Computed values

| Compound | Space group | System | Functional | Remark | ω_max(Γ) [cm⁻¹] | experiment |
|---|---|---|---|---|---|---|
| MoSSe | Cm | +0.75% biaxial strain parallel to (100) | CHGNet 0.3.0+D3(BJ) (machine-learned potential) | without LO-TO splitting | 386 | MoSSe (Janus 2H-type monolayer, P3m1): highest zone-centre phonon = 441 cm⁻¹ (monolayer, 298 K, Raman) |